DFT results

When trigonal Al6PAs5 (P3m1) is calculated with HSE06, the calculated energy gap is 2.1 eV.
When tetragonal FeZnTe2 (P-4m2) (under biaxial strain of +2.4% in the (001) plane) is calculated with rev-vdW-DF2, the calculated energy gap is 0.0 eV.
As measured, unstrained BeSe (F-43m) has a band gap of 4.0 eV. We ran GLLB-SC on zinc blende beryllium selenide (F-43m) (+3% [110]/[001] shear strain) and found that its calculated energy gap is 4.0 eV.
We ran HSE06@PBE on a sheet of WSeTe and found that its calculated energy gap is 1.8 eV.
We ran HSE06@PBE on orthorhombic silicon sesquioxide (Cmcm) and found that its calculated energy gap is 1.1 eV.
When monoclinic MnFe2Pd3 (P2/m) is calculated with PBEsol, the calculated energy gap is 0.0 eV.
We ran TASK on kesterite CZTS and found that its calculated energy gap is 0.9 eV.
We ran PBE+D3(BJ) on trigonal WMoS2Te2 (P3m1) (under biaxial strain of -3% in the (0001) plane) and found that its calculated energy gap is 0.0 eV.
When HfZr2TiO8 (Cmm2) (+2.4% biaxial strain in the (001) plane) is calculated with PBE, the calculated energy gap is 2.6 eV.
When trigonal Al5BN6 (P3m1) (at 2.5 GPa) is calculated with PBE0@PBE, the calculated energy gap is 6.4 eV.
We ran TPSS on BaPdS2 (Imma) and found that its calculated energy gap is 0.3 eV.
When tetragonal GaScN2 (P-4m2) is calculated with GW (G₀W₀@PBE), the calculated energy gap is 3.0 eV.
When LiAgCl2 (P4/mmm) is calculated with HSE06@PBE, the calculated energy gap is 2.8 eV.
As measured, unstrained TiRh (phase not stated) has a band gap of 0 eV (a metal, no gap). We ran revTPSS on tetragonal TiRh (P4/mmm) (under biaxial strain of -2% in the (110) plane) and found that its calculated energy gap is 0.0 eV.
When hexagonal lithium arsenide (P63/mmc) is calculated with mBJ+SOC, the calculated energy gap is 1.3 eV.
When PbSnO3 (Fd-3m) is measured, the band gap is 2.8 eV (powder, UV-vis diffuse reflectance). We ran HSEsol on tetragonal lead metastannate (P4mm) and found that its calculated energy gap is 2.3 eV.
As measured, unstrained Zn3As2 (α) has a band gap of 0.93 eV (298 K). When cubic zinc arsenide (Ia-3) (under biaxial strain of -2% in the (001) plane) is calculated with PBE+D3(BJ), the calculated energy gap is 0.0 eV.
When K2TeOF4 (Cmcm) is calculated with PBE0@PBE, the calculated energy gap is 7.3 eV.
As measured, Cd0.75Hg0.25Te (alloy, F-43m) has an optical gap of 1.15 eV (film, electrodeposited as x = 0.72, annealed at 300 C with Hg loss, optical absorption). When cubic Cd3HgTe4 (P-43m) (at 2 GPa) is calculated with HSE06@PBE, the calculated energy gap is 1.2 eV.
We ran HSE03 on YScAlN3 (P3m1) and found that its calculated energy gap is 1.1 eV.
When tetragonal GaAl2SbAs2 (I-4m2) (at 6 GPa) is calculated with LDA, the calculated energy gap is 0.9 eV.
We ran r2SCAN on tetragonal Fe5Co2Pt2Ni (P4/mmm) (+2% strain along [110], no Poisson relaxation) and found that its calculated energy gap is 0.0 eV.
We ran MS2 on trigonal B3As2Sb (P3m1) (under uniaxial strain of -0.8% in the [0001] direction) and found that its calculated energy gap is 1.0 eV.
We ran PBEsol on rhombohedral LiVF3 (R-3) (under biaxial strain of -1% in the (0001) plane) and found that its calculated energy gap is 2.0 eV.
When tetragonal Mg2YSbO2 (I4/mmm) (at 4 GPa) is calculated with r2SCAN, the calculated energy gap is 0.0 eV.
We ran LDA on a sheet of TiPtS3Se and found that its calculated energy gap is 0.7 eV.
When trigonal In3Sc5N8 (P3m1) (cell parameters taken from In3Ga5N8) is calculated with LDA, the calculated energy gap is 1.4 eV.
When trigonal BaSr2Ti2SnO9 (P3m1) ((11-20)-plane biaxial strain: +3%, cell clamped out of plane) is calculated with PBE, the calculated energy gap is 2.5 eV.
When monoclinic Ni3In2Bi2 (C2/m) is calculated with r2SCAN, the calculated energy gap is 0.0 eV.
When KGeAsBr2 (P-6m2) (at 1.5 GPa) is calculated with PBE, the calculated energy gap is 0.0 eV.
When GeSiO4 (Imm2) (at 7.5 GPa) is calculated with HSE06, the calculated energy gap is 6.2 eV.
When Pd3Au3Sn2 (Pmm2) is calculated with PBE, the calculated energy gap is 0.0 eV.